Simulation summary

1. InSb$_4$Te$_7$ in P$\bar{3}$m1, (0001) biaxial strain, ε = -1.6%: rev-vdW-DF2 N(E) within ~0.4 eV of E$_F$ 0.269 states/eV per atom, ΔE vs. the undeformed cell 2.734 meV/atom, avg. in-plane stress (+ = tension) -0.974 GPa
2. Ba$_2$Ru$_3$O$_8$ in C2/m: PBEsol N(E) within ~0.4 eV of E$_F$ 0.658 states/eV per atom
3. orthorhombic PVO$_4$ in Cmcm, 90° spin-spiral state: PBEsol N(E) within ~0.4 eV of E$_F$ 0.455 states/eV per atom, maximum atom-resolved spin moment 1.832 μB, ΔE vs. the state converged from a ferromagnetic initial guess -6.351 meV per V atom; vs measured: PVO4 (Cmcm): ordered moment 0.8 μB (for V, at 2 K, by neutron diffraction, on a powder)
4. Ta$_2$MoWN$_2$ in P2$_1$/m: MS-PBEl N(E) within ~0.4 eV of E$_F$ 0.259 states/eV per atom
5. Zr$_2$WTi$_2$C$_5$ in R$\bar{3}$m, at p = 12 GPa: PBEsol N(E) within ~0.4 eV of E$_F$ 0.252 states/eV per atom
6. C26H12Br4GaS14 in P21/m, -0.8% biaxial strain in the (001) plane: r²SCAN N(E) within ~0.4 eV of E$_F$ 0.052 states/eV per atom
7. Fe3Pd2Ni in Imma, +0.8% biaxial strain in the (001) plane: r²SCAN N(E) within ~0.4 eV of E$_F$ 0.629 states/eV per atom, degree of spin polarisation around E$_F$ -58.66 %, maximum atom-resolved spin moment 3.214 μB, ΔE vs. the undeformed cell 0.973 meV/atom, avg. in-plane stress (+ = tension) 1.479 GPa
8. Ti$_2$Pt$_3$S$_3$Se$_7$ in P3m1: vdW-DF-cx N(E) within ~0.4 eV of E$_F$ 0.273 states/eV per atom